Simulation summary

* KBBF (KBe2(BO3)F2) (No. 155): r²SCAN r2SCAN band gap without spin-orbit coupling 6.95 eV [measured: optical gap 8.43 eV (UV absorption edge)]
* Y3O2F5 (No. 62): r²SCAN r2SCAN band gap without spin-orbit coupling 6.49 eV
* zircosulfate (Zr(SO4)2·4H2O): r²SCAN r2SCAN band gap without spin-orbit coupling 4.57 eV
* BaSrY4O8 (No. 26): r²SCAN r2SCAN band gap without spin-orbit coupling 4.00 eV